First-principles data

crystal & symmetry & experimental value & functional & result \\
\hline
beta-iron disilicide & - & - & r²SCAN & net magnetic moment μ 0.00 μ_B/atom \\
β-tungsten oxide (W$_{10}$O$_{29}$) & - & formation enthalpy -16200 kJ/mol for W20O58 (monoclinic) & PET-OMATPES (a learned potential that was trained on r2SCAN), at its own relaxed structure and not DFT's & ΔH$_f$ -2.25 eV/atom \\
rock-salt NbC & Fm-3m & C44 150 GPa (rock salt, single crystal) & MS2 & elastic stiffness coefficient c$_{33}$ 711 GPa; elastic stiffness coefficient c$_{44}$ 179 GPa; elastic stiffness coefficient c$_{66}$ 179 GPa \\
LiInS2 & Pna21 & volume 22.43 Å³/atom (diffraction) & HSEsol & cell volume per atom 22.3 A^3/atom \\